* SnGeBi4Te8, Sb(Bi) center (site 1 of 2) in a sheet, 12.5% Sb doping: PBEsol E_vac − E_VBM 4.90 eV
* Au6Ag2Zn3 [C2/m]: HSE06 calculated energy gap 0.00 eV
* Pd2F5 [P-1], neutral V(F) center (site 5 of 5), 28-atom cell, F-rich growth conditions: SevenNet-l3i5 (machine-learned potential) ΔEf 2.41 eV
* Ga2Ag3Sr [P6/mmm]: HISS mean density of states in a window of roughly ±0.4 eV centred on EF 0.371 states/eV per atom
* ZnCuHf [P31m]: LDA mean density of states in a window of roughly ±0.4 eV centred on EF 0.652 states/eV per atom
* SnPtS4 [P3m1]: HSE06@PBE calculated widest DOS gap near the Fermi level EF 1.357 eV, calculated HOMO-LUMO energy gap ΔEHL 1.357 eV
* lead monoselenide [P63/mmc]: r2SCAN average volume per atom 29.9 A^3/atom; vs measured: PbSe (Fm-3m): volume = 28.45 Å³/atom (120 K, diffraction)
* Cd4ZnBeTe6 [Cm]: r2SCAN direction-averaged hole mass mh (harmonic mean) 0.282 m_0, energy relative to the composition-weighted average of BeCd2Te3 and ZnCd2Te3 in their Cmc21 forms 1.895 meV/atom
* Ca2Au4Ga3Sn [P-4m2]: EV93 mean density of states in a window of roughly ±0.4 eV centred on EF 0.401 states/eV per atom
* Ga4Ni2Ca3 (010) [C2/m], 6.4 Å slab: r2SCAN mean nearest-neighbour distance 2.531 angstrom, distance between the top and bottom atomic planes of the slab 5.047 angstrom, shortest interatomic distance 2.263 angstrom
* Mn6ZrGe6 [P6/mmm], Ga(Ge) center (site 2 of 3), 5.56% Ga doping: r2SCAN mean density of states in a window of roughly ±0.4 eV centred on EF 0.362 states/eV per atom, spin polarisation of the electronic states near the Fermi level 4.33 %, net magnetic moment of the simulation cell (spin only) 38.18 Bohr magnetons, largest on-site spin moment 2.371 Bohr magnetons
* TaNb2C2 [R-3m], (11-20) surface, 9.4 Å film: r2SCAN surface energy 3.34 J/m²
* ScRh3Si7 [R-3c]: HSE06 mean density of states in a window of roughly ±0.4 eV centred on EF 0.130 states/eV per atom
* CuIr4 (101) [I4/m], 9.6 Å slab: vdW-DF-cx mean density of states in a window of roughly ±0.2 eV centred on EF 1.004 states/eV per atom
* AlGa4Ag3Ca2 [P-4m2], neutral V(Ag) center (5-fold site), 30-atom supercell, referenced to the pure elements: PBEsol ΔEf 0.92 eV
* Al7GaP8 [P-42m], Si(Al) center (site 2 of 4), on 1 of 14 sublattice sites: HSE06 calculated widest DOS gap near the Fermi level EF 1.993 eV, calculated HOMO-LUMO energy gap ΔEHL 0.000 eV
* Zn3Cu2Y [P6/mmm]: r2SCAN lattice parameter a 5.113 angstrom, c 4.142 angstrom
* Y3Pt2Ni [P21/m], Sc substituting for Y (next to 1 Ni and 6 Pt), 1 in 12: r2SCAN substitution energy E_sub 0.17 eV
* InRh2Nb2Sb [I-42d]: rVV10 (remark: doubtful: it includes the strain energy of another functional's geometry) E_f -0.31 eV atom⁻¹
* RuBa2NaO6 (110) [Fm-3m], 11.6 Å slab: HSE06 largest on-site spin moment 0.584 Bohr magnetons
* wurtzite magnesium telluride, Mo(Mg) center, on 1 of 24 sublattice sites: r2SCAN+rVV10 substitution energy E_sub 4.37 eV
* GeSi5 [R3], neutral V(Ge) center (site 2 of 2), 48-atom cell, Si-rich growth conditions: PBEsol ΔEf 3.29 eV
* TiRhPdGa [I-4m2], neutral Ga vacancy, 32-atom cell: HSE06 (remark: doubtful: the average over energy may be far from the value at the Fermi level itself, and can even change the other way) mean density of states in a window of roughly ±0.4 eV centred on EF 0.318 states/eV per atom
* Zn2Pd6B, thin (111)-oriented layer, film thickness ~9 Å, plane indexed on the ordered lattice: HSE12s (remark: doubtful) mean density of states in a window of roughly ±0.2 eV centred on EF 0.184 states/eV per atom
* Ir8Co [I4/mmm], neutral Co-on-Ir antisite (next to 2 Co and 10 Ir), 27-atom cell, Ir-rich: r2SCAN ΔEf -0.82 eV
* Pd13B2 [P-1], Li(Pd) center (site 6 of 7), on 1 of 26 sublattice sites: HSE06 substitution energy E_sub -0.77 eV
* ZnAl2O4 spinel [Fd-3m], Ag substituting for Al, 6.25% Ag: PBEsol calculated widest DOS gap near the Fermi level EF 2.196 eV, calculated HOMO-LUMO energy gap ΔEHL 0.616 eV
* Ag4Au8YLa [P4/mmm]: PBEsol E_f -0.40 eV atom⁻¹
* Al2ScYN4 [P2/m], neutral V(Y) center, periodic cell with 32 atoms: r2SCAN (remark: doubtful: the moment doesn't fit the electron count, so bands are partly filled on this k-mesh) net magnetic moment of the simulation cell (spin only) 2.536 Bohr magnetons, largest on-site spin moment 0.264 Bohr magnetons
* TiNb2Ta3C6 [P-1], neutral V(C) center (next to 3 Nb and 3 Ta), 24-atom supercell, referenced to the pure elements: PBEsol ΔEf 0.41 eV
* Cu3Au5 (110) [P4/mmm], 8.0 Å slab: AM05 (remark: doubtful) mean density of states in a window of roughly ±0.2 eV centred on EF 0.322 states/eV per atom
* Sn2AlMgSr [I-4m2], Sb(Sn) center, on 1 of 10 sublattice sites: r2SCAN+SOC mean density of states in a window of roughly ±0.4 eV centred on EF 0.307 states/eV per atom